First-principles data

Within PET-MAD-S 1.6+D3(BJ) (machine-learned potential), hexagonal InN is found to have a B0 of 143 GPa. As measured, it has a bulk modulus of 144 GPa (wurtzite, X-ray diffraction). Within DFT (PBEsol), BaPTe3 in No. 14 is found to have a mean atomic volume of 33.4 Å³/atom. Within DFT (PBE), fcc Fe in No. 225 is found to have a mean atomic volume of 10.7 Å³/atom. In the lab, Fe (Fm-3m) shows a volume of 11.89 Å³/atom (diffraction). ordered K0.5Li0.5HS in No. 115 was studied in DFT (r2SCAN) (remark: doubtful), where its mh* (harmonic average over directions) equals 1.242 m_e. Within DFT (r2SCAN), B2 RuAl in No. 221 (-1.2% biaxial strain in the (001) plane) is found to have an average DOS within approximately ±0.2 eV of the Fermi level of 0.739 states/eV per atom, a ⟨vF⟩ of 5.894 10⁵ m/s, an elastic strain energy of 4.705 meV/atom and an average in-plane stress (tensile positive) of -4.655 GPa. Within SevenNet-l3i5+D3(BJ) (machine-learned potential), AlNO4 in P3221 is found to have a lowest optical phonon frequency at Γ (imaginary shown as negative) of 81.74 cm⁻¹. K2La2V3O10 in No. 139 was studied in CHGNet 0.3.0 (machine-learned potential), where its modulus of rigidity (Hill average) equals 27.69 GPa, its E_VRH equals 73.40 GPa, its second-order elastic constant C11 equals 139.7 GPa, its second-order elastic constant C12 equals 44.59 GPa, its second-order elastic constant C13 equals 50.13 GPa and its second-order elastic constant C33 equals 80.99 GPa. Within DFT (r2SCAN), AuAlPt2F12 in No. 2 is found to have a mean atomic volume of 13.1 Å³/atom. SrMgCl4 in No. 123 was studied in DFT (PBEsol), where its calculated minimum direct band gap equals 3.113 eV. Within PET-OMat-S (machine-learned potential), ZrMoN2 in No. 164 is found to have a lowest optical phonon frequency at Γ (imaginary shown as negative) of 144.8 cm⁻¹. Within DFT (r2SCAN), TiW3 in No. 12 (-2% uniaxial strain along [010]) is found to have an average DOS within approximately ±0.2 eV of the Fermi level of 0.663 states/eV per atom, an elastic strain energy of 5.286 meV/atom and a tension-positive uniaxial stress of -5.440 GPa. An isolated sheet of Sb2SeTe2 was studied in PET-OMat-S (machine-learned potential) (remark: without LO-TO splitting), where its top zone-centre optical mode equals 174 cm⁻¹. Within PBE+D3(BJ), MoSeTe in No. 187 (-1% biaxial strain in the (0001) plane) (remark: doubtful) is found to have a mean electronic dielectric constant ε∞ of 17.30 and a zero-frequency electronic refractive index (directional average) of 4.159. Within DFT (PBEsol), ordered Sn0.5Si0.5C in No. 156 is found to have a lowest optical phonon frequency at Γ (imaginary shown as negative) of 82.88 cm⁻¹ and a mean electronic dielectric constant ε∞ of 8.371. Within PBE+D3, AlBNAs in P-6m2 is found to have a lowest optical phonon frequency at Γ (imaginary shown as negative) of 46.70 cm⁻¹. Within DFT (PBE), PdAg3 in No. 65 is found to have a lowest optical phonon frequency at Γ (imaginary shown as negative) of 73.10 cm⁻¹. wurtzite InP (+1.6% uniaxial strain along [1-100]) was studied in Vashishta (force field) (remark: without LO-TO splitting), where its top zone-centre optical mode equals 354 cm⁻¹. Measurements on unstrained InP (zinc blende (B3), F-43m) find a highest zone-centre phonon of 306.9 cm⁻¹ (confocal micro-Raman). V2Ti2CN in No. 6 was studied in MS2, where its calculated energy band gap equals 0.00 eV. HfNbNO3 in P21 was studied in DFT (PBEsol) (remark: doubtful), where its electron effective mass equals 2.05 m_e. Within CHGNet 0.3.0 (machine-learned potential), Li2BiNbO6 in No. 148 (remark: without LO-TO splitting) is found to have a top zone-centre optical mode of 741 cm⁻¹. Within PET-MAD-S 1.6 (machine-learned potential), ordered Sn0.1875Si0.3125Ge0.5 in No. 25 is found to have a modulus of rigidity (Hill average) of 38.34 GPa, an E_VRH of 96.32 GPa, a Voigt-Reuss-Hill Poisson ratio ν_VRH of 0.256, a calculated Vickers hardness (empirical relation) of 5.790 GPa, a polycrystalline longitudinal sound velocity of 5.007 km/s and a polycrystalline transverse sound velocity of 2.867 km/s. V3PtZn8 in No. 123 was studied in DFT (PBE) (remark: not the ground state; doubtful), where its lattice parameter a equals 3.815 Å, its c lattice constant equals 11.73 Å, its density ρ equals 8.466 g/cm^3 and its ⟨dNN⟩ equals 2.698 Å. RhTe2 in No. 205 was studied in DFT (r2SCAN), where its mean atomic volume equals 22.9 Å³/atom. Measurements on it find a volume of 22.27 Å³/atom (diffraction). RbAgGeF6 in No. 156 was studied in DFT (PBE), where its calculated energy band gap equals 2.98 eV.